Calculated properties

With DFT-r2SCAN, we obtain for marcasite-type OsAs2 a computed VBM–CBM gap of 0.80 eV. As measured, OsAs2 (Pnnm) has an optical gap of 0.9 eV (300 K, direct). With DFT (LDA), we obtain for ordered In0.5Al0.5N (space group R3m) a V/N of 12.6 Å3/atom. With DFT-PBE, we obtain for zinc-blende AlSb a V/N of 30.5 Å3/atom. In the lab, AlSb (F-43m) shows a volume of 28.86 Å³/atom (diffraction). With optB88-vdW, we obtain for cooperite (PtS) (+0.5% uniaxial deformation along [001]) a V/N of 19.1 Å3/atom. As measured, unstrained PtS (P42/mmc) has a volume of 18.36 Å³/atom (diffraction). Calculations on diamond cubic Si (space group Fd-3m) with DFT-PBEsol yield a computed direct band gap of 2.521 eV. Measurements on it find a smallest direct gap of 3.3 eV (approximate direct optical transition threshold). Calculations on InI (space group Cmcm) with DFT-PBEsol (remark: without LO-TO splitting) yield a highest Γ-point phonon frequency of 88 1/cm. With DFT (LDA), we obtain for Al2BP3 (space group I-4m2) (uniaxial strain ∥ [100]: +1%, transverse dimensions constant) an effective mass of electrons of 0.33 m0. Calculations on C40 NbSi2 (space group P6422) with DFT-PBEsol yield a c33 of 469.4 GPa, a c44 of 138.8 GPa, a νH of 0.185, a polycrystalline longitudinal sound velocity of 8.217 km s⁻¹, a transverse elastic wave velocity in the polycrystal of 5.108 km s⁻¹ and a θD from the mean sound velocity of 689.4 K. As measured, it has a C33 of 468 GPa (single crystal, resonant ultrasound spectroscopy), a C44 of 145.3 GPa (single crystal, resonant ultrasound spectroscopy), a Poisson's ratio of 0.18 (295 K, resonant ultrasound) and a Debye temperature of 608 K (calorimetric, low-temperature specific heat). Calculations on half-Heusler ScNiSb (space group F-43m) (+1.2% uniaxial strain along [001]) with DFT-PBEsol yield a computed VBM–CBM gap of 0.23 eV. Experimentally, unstrained ScNiSb (F-43m) has a band gap of 0.38 eV (Arrhenius fit of resistivity). Calculations on hcp Re (space group P6_3/mmc) with DFT-PBE (remark: without LO-TO splitting) yield a highest Γ-point phonon frequency of 113 1/cm. With GLLB-SC, we obtain for GaSc2N3 (space group I4/mmm) a hole effective mass mh* harmonically averaged over directions of 0.433 m0. Calculations on B8P7N (space group P3m1) with DFT (LDA) yield a hole effective mass mh* harmonically averaged over directions of 0.378 m0.